First-principles data

[r2SCANh] laurite (ruthenium disulfide): cell volume per atom = 14.8 A^3/atom [experiment: volume = 14.72 Å³/atom (diffraction)]
[HSEsol] CsSbSe2 (space group P21/c, #14): cell volume per atom = 35.0 A^3/atom [experiment: volume = 35.65 Å³/atom (diffraction)]
[MACE-MPA-0 (a learned potential that was trained on PBE), at its own relaxed structure and not DFT's] Heusler Ni2VGa: cell volume per atom = 12.2 A^3/atom [experiment: volume = 12.23 Å³/atom (diffraction)]
[GGA-PBE] chalcopyrite manganese germanium diarsenide: cell volume per atom = 23.6 A^3/atom
[SCAN] NaH3Se2O6 (space group P21/c): cell volume per atom = 11.7 A^3/atom
[MS2] L21 Pd2HfIn: cell volume per atom = 17.2 A^3/atom
[r2SCAN0] thio-LISICON Li4GeS4: cell volume per atom = 18.4 A^3/atom [experiment: volume = 18.59 Å³/atom (diffraction)]
[GGA-PBEsol] cubic CaTiO3 (space group Pm-3m): cell volume per atom = 11.3 A^3/atom [experiment: CaTiO3 (Pnma): volume = 11.18 Å³/atom (diffraction)]
[r²SCAN] α-cesium chloride: cell volume per atom = 35.5 A^3/atom [experiment: volume = 35.04 Å³/atom (diffraction)]
[r2SCAN-L] L12 NbRh3: cell volume per atom = 14.7 A^3/atom [experiment: volume = 14.43 Å³/atom (diffraction)]
[r2SCAN0] Ba2ZnSi2O7 (space group C2/c, #15): cell volume per atom = 14.7 A^3/atom [experiment: volume = 14.81 Å³/atom (293 K, diffraction)]
[PBE0] Nb5Ga3 (space group I4/mcm, #140): cell volume per atom = 16.7 A^3/atom [experiment: volume = 16.78 Å³/atom (diffraction)]
[revTPSS] rhombohedral boron carbide (space group R-3m, #166): cell volume per atom = 7.3 A^3/atom
[LAK] ScAu (space group Pm-3m): cell volume per atom = 20.1 A^3/atom [experiment: volume = 19.14 Å³/atom (diffraction)]
[vdW-DF2] niobium tin carbide MAX phase: cell volume per atom = 17.2 A^3/atom
[r2SCAN+rVV10] NaV2O4 (space group C2/c, #15): cell volume per atom = 11.5 A^3/atom [experiment: volume = 11.58 Å³/atom (293 K, diffraction)]